First-principles data

Within HSE06, Sn3Ge4SeTe6 (No. 8) is found to have a calculated widest gap near the Fermi level of 0.311 eV and a calculated gap between filled and empty levels of 0.311 eV. Within LAK, MgBeZn2O4 (No. 121) is found to have a calculated widest gap near the Fermi level of 3.022 eV and a calculated gap between filled and empty levels of 3.022 eV. Within optB86b-vdW, Ba2OsInO6 (No. 225) (remark: not the ground state) is found to have a calculated widest gap near the Fermi level of 0.245 eV and a calculated gap between filled and empty levels of 0.245 eV. Within r2SCAN+rVV10, Zr2SnPtS8 (No. 164) is found to have a calculated widest gap near the Fermi level of 0.834 eV and a calculated gap between filled and empty levels of 0.834 eV. V_In^0 (site 2 of 6) in ordered InP0.875As0.125 (No. 38) (32-site supercell) was studied in HSE06 (remark: doubtful: the moment doesn't fit the electron count, so bands are partly filled on this k-mesh), where its calculated widest gap near the Fermi level equals 0.694 eV, its calculated gap between filled and empty levels equals 0.000 eV, its net spin moment of the cell equals 0.750 μB and its largest spin moment on one atom equals 0.135 μB. B3PAsSb (No. 8) was studied in HSE06, where its calculated widest gap near the Fermi level equals 1.271 eV and its calculated gap between filled and empty levels equals 1.271 eV. Within HSE06, Mn_Sc in Rb2ScAgF6 (No. 148) (1 in every 4 substituted) (remark: doubtful) is found to have a calculated widest gap near the Fermi level of 2.914 eV. Measurements on CdIn2S2Se2 (phase not stated) find a band gap of 1.95 eV (298 K). CdIn2S2Se2 (C2) was studied in r2SCANh, where its calculated widest gap near the Fermi level equals 2.192 eV and its calculated gap between filled and empty levels equals 2.192 eV. Within evGW@r2SCAN, V_S^0 in ordered MoS0.5Se1.5 (No. 25) (48-site supercell) is found to have a calculated widest gap near the Fermi level of 0.874 eV and a calculated gap between filled and empty levels of 0.874 eV. V_Ga^0 (site 6 of 6) in InGa6P7 (No. 160) (42-site supercell) was studied in PBEsol+D3(BJ) (remark: doubtful: the moment doesn't fit the electron count, so bands are partly filled on this k-mesh), where its calculated widest gap near the Fermi level equals 0.620 eV and its calculated gap between filled and empty levels equals 0.000 eV. ZnN4H8Cl2 (C2/m) was studied in PBEsol, where its calculated widest gap near the Fermi level equals 4.325 eV and its calculated gap between filled and empty levels equals 4.325 eV. Within r2SCAN, Rb3NaBe2F8 (No. 164) is found to have a calculated widest gap near the Fermi level of 7.766 eV and a calculated gap between filled and empty levels of 7.766 eV. In experiments on undoped SrTiO3 (Pm-3m), the band gap is 3.2 eV (powder, photoelectrochemical photocurrent spectrum). Rh substituting for Sr in cubic SrTiO3 (Pm-3m) (1 in 8) was studied in HSE06 (remark: doubtful: the cell's symmetry or starting geometry may have kept it from a lower structure), where its calculated widest gap near the Fermi level equals 2.189 eV, its calculated gap between filled and empty levels equals 2.189 eV, its net spin moment of the cell equals 3 μB and its largest spin moment on one atom equals 2.559 μB. Within HSE06, Br_S (site 2 of 3) in BeY3CrS7 (No. 173) (1 in every 14 substituted) (remark: not the ground state; doubtful) is found to have a calculated widest gap near the Fermi level of 1.689 eV. In2GaAl3Sb6 (No. 25) was studied in HSE06, where its calculated widest gap near the Fermi level equals 1.076 eV and its calculated gap between filled and empty levels equals 1.076 eV. In experiments on GaTaO4 (P2/c), the band gap is 4.61 eV (powder, diffuse reflectance). wolframite-type gallium tantalate (No. 13) was studied in HISS, where its calculated widest gap near the Fermi level equals 6.136 eV and its calculated gap between filled and empty levels equals 6.136 eV. Measurements on undoped MgTi2O5 (pseudobrookite, Cmcm) find a band gap of 3.4 eV. Ge_Mg in karrooite (magnesium dititanate) (No. 63) (1 in every 6 substituted) was studied in HSE06, where its calculated widest gap near the Fermi level equals 2.900 eV and its calculated gap between filled and empty levels equals 1.535 eV. Within HSE12s, Sn_Nb in Mg2ScNbO6 (No. 146) (1 in every 4 substituted) (remark: doubtful: the run may have ended in a false, metastable or unconverged electronic or spin state) is found to have a calculated widest gap near the Fermi level of 5.306 eV, a calculated gap between filled and empty levels of 0.000 eV and a largest spin moment on one atom of 0.236 μB. Within LDA, ordered Ge0.1875Si0.8125 (No. 1) is found to have a calculated widest gap near the Fermi level of 0.351 eV and a calculated gap between filled and empty levels of 0.351 eV. Within HSE06, I substituting for Se in AgAl3As2Se2 (P-4m2) (12.5% I) is found to have a calculated widest gap near the Fermi level of 1.909 eV and a calculated gap between filled and empty levels of 0.000 eV. Experimentally, undoped CuInS2 (I-42d) has a band gap of 1.54 eV (direct). Ag substituting for In in chalcopyrite CuInS2 (I-42d) (1 in 8) was studied in HSE06, where its calculated widest gap near the Fermi level equals 1.024 eV and its calculated gap between filled and empty levels equals 0.000 eV. NaMgSb (P4/nmm) was studied in HSE06, where its calculated widest gap near the Fermi level equals 1.585 eV and its calculated gap between filled and empty levels equals 1.585 eV. Ti_Tl in Li2AgTlCl6 (No. 146) (1 in every 4 substituted) was studied in HSE06 (remark: doubtful: a missing or small moment may come from starting with too little spin, or none), where its calculated widest gap near the Fermi level equals 2.064 eV and its calculated gap between filled and empty levels equals 0.000 eV. GaPb11S2Te10 (No. 1) was studied in r2SCAN, where its calculated widest gap near the Fermi level equals 0.443 eV and its calculated gap between filled and empty levels equals 0.000 eV. Within PBEsol, Ga_Fe in LiLa2FeO6 (No. 148) (1 in every 4 substituted) (remark: not the ground state) is found to have a calculated widest gap near the Fermi level of 0.656 eV and a calculated gap between filled and empty levels of 0.000 eV. Within PBEsol, La substituting for Zr (site 1 of 2) in BaSr3Zr4O12 (Pm) (1 in 8) is found to have a calculated widest gap near the Fermi level of 3.451 eV and a calculated gap between filled and empty levels of 0.000 eV. Within r2SCAN0, Se substituting for Te (site 1 of 5) in Ge8S3Te5 (Pm) (1 in 10) (remark: doubtful) is found to have a calculated widest gap near the Fermi level of 0.757 eV and a calculated gap between filled and empty levels of 0.757 eV. Within HSE06, Se_Cl in CsClF6 (No. 166) (1 in every 4 substituted) (remark: doubtful) is found to have a calculated widest gap near the Fermi level of 1.978 eV. P substituting for Se in Cd3Se2Te (Imm2) (1 in 10) was studied in PBEsol, where its calculated widest gap near the Fermi level equals 0.431 eV and its calculated gap between filled and empty levels equals 0.000 eV. Within HSE06, Ta_Nb in Ca2LaNbO6 (No. 7) (1 in every 4 substituted) is found to have a calculated widest gap near the Fermi level of 5.247 eV and a calculated gap between filled and empty levels of 5.247 eV. Within PBEsol, Al_P^0 (site 7 of 8) in ordered Ga0.375Al0.625P (No. 160) (48-site supercell) is found to have a calculated widest gap near the Fermi level of 0.369 eV and a calculated gap between filled and empty levels of 0.000 eV. Within r2SCAN+D4, Cd4Hg2S5Te (No. 21) is found to have a calculated widest gap near the Fermi level of 0.731 eV and a calculated gap between filled and empty levels of 0.731 eV.